| formula | space group | system | theory | result | experiment |
|---|---|---|---|---|---|
| ZnRhCl6 | R-3, No. 148 | - | AM05 | density of electronic states g(E) within roughly 0.2 eV on either side of the Fermi level 0.678 states/eV per atom | - |
| LaYNi4Ga2 | P-6m2, No. 187 | biaxially strained by +3.6% in the (0001) plane | TPSS | density of electronic states g(E) within roughly 0.2 eV on either side of the Fermi level 0.633 states/eV per atom | - |
| Al3PtAu2 | P4/mmm, No. 123 | - | OFR2 | density of electronic states g(E) within roughly 0.2 eV on either side of the Fermi level 0.266 states/eV per atom | - |
| tin sesquiselenide | R-3m, No. 166 | - | HSE06 hybrid DFT | density of electronic states g(E) within roughly 0.2 eV on either side of the Fermi level 0.279 states/eV per atom | - |
| cubic perovskite LaNiO3 | - | - | AM05+U | density of electronic states g(E) within roughly 0.2 eV on either side of the Fermi level 0.213 states/eV per atom | - |
| Cd2WMoN4 | P-6m2, No. 187 | - | MS-B86bl | density of electronic states g(E) within roughly 0.2 eV on either side of the Fermi level 0.141 states/eV per atom | - |
| WNi4 | I4/m | - | r2SCAN meta-GGA | density of electronic states g(E) within roughly 0.2 eV on either side of the Fermi level 0.875 states/eV per atom; Hill shear modulus 105.9 GPa; E_Hill 279.9 GPa; second-order elastic constant C11 368.1 GPa; second-order elastic constant C12 193.2 GPa; second-order elastic constant C13 222.3 GPa | WNi4 (alloy, Fm-3m): Young's modulus = 253 GPa (film, nanoindentation) |
| Mg2PdH4 | I4/mmm, No. 139 | - | r2SCAN meta-GGA | density of electronic states g(E) within roughly 0.2 eV on either side of the Fermi level 0.108 states/eV per atom; Hill shear modulus 39.57 GPa; E_Hill 101.0 GPa; second-order elastic constant C11 120.2 GPa; second-order elastic constant C12 72.10 GPa; second-order elastic constant C13 26.99 GPa | - |